Task: estimate the DFT-LDA result for the Sc_Y defect (18-fold site) in Ni4YB in P6/mmm (x_Sc = 25%).
Answer: DOS near EF (about ±0.4 eV) 0.543 states/eV per atom

Q: What does HSE06 hybrid DFT give for ZnCdMg2O4 in Cm?
A: The calculated maximum gap around the Fermi energy is 2.898 eV and the calculated energy gap between occupied and unoccupied states is 2.898 eV.

Q: What does revPBE give for Mn2Cd3Te5 in Cm?
A: The largest single-site spin moment (m_max) is 4.798 μB.

Experimentally, NiTiO3 (R-3) has an ordered moment of 2.25 μB (for Ni).
Q: What does HSE06 hybrid DFT give for ilmenite NiTiO3 in R-3 (remark: not the ground state)?
A: The largest single-site spin moment (m_max) is 1.689 μB.

Q: What does PET-MAD-S 1.6 (machine-learned potential) give for a (100)-oriented surface of α-WP2 (slab thickness = 7.4 Å)?
A: The surface energy per unit area is 1.57 J m-2.

In the lab, bulk Ga2S3 (monoclinic, Cc) shows a band gap of 3.05 eV (single crystal, 300 K, thermoreflectance).
Task: estimate the HSE06@PBE result for a (010)-oriented surface of alpha′-Ga2S3 in Cc (slab thickness = 12.8 Å).
Answer: calculated Eg (direct) 2.758 eV

Q: What does DFT (PBE) give for the Lu_La⁰ defect (site 2 of 2) in Lu2Y2La2O9 in P3m1 (45-atom supercell, elemental reference states)?
A: The formation enthalpy is -0.37 eV.

Measurements on bulk HfO2 (amorphous) find a band gap of 5.7 eV (electron energy loss spectroscopy).
Task: estimate the HSE06@PBE result for a (001)-oriented surface of anatase HfO2 in I4_1/amd (slab thickness = 13.2 Å).
Answer: calculated band gap 5.39 eV

When SnO (P4/nmm) is measured, the electron affinity is 3.8 eV (printed film about 4 nm thick, UPS).
Q: What does PBE+D3(BJ) give for an isolated sheet of romarchite (SnO) (3 layers thick)?
A: The electron affinity is 3.83 eV.

Task: estimate the r2SCAN meta-GGA result for Si3Ge5 in P-43m.
Answer: volume per atom 21.8 Å³/atom

Q: What does PET-OMat-S (machine-learned potential) give for the Al_As⁰ defect (site 2 of 2) in Al4SbAs3 in P-42m (+1.5% biaxial (001) strain, 64-atom supercell, elemental reference states)?
A: The formation enthalpy is 3.00 eV.

Q: What does vdW-DF give for an isolated sheet of VSe2 in P-3m1 (2 layers thick)?
A: The cleavage energy Ecl is 0.28 J m-2.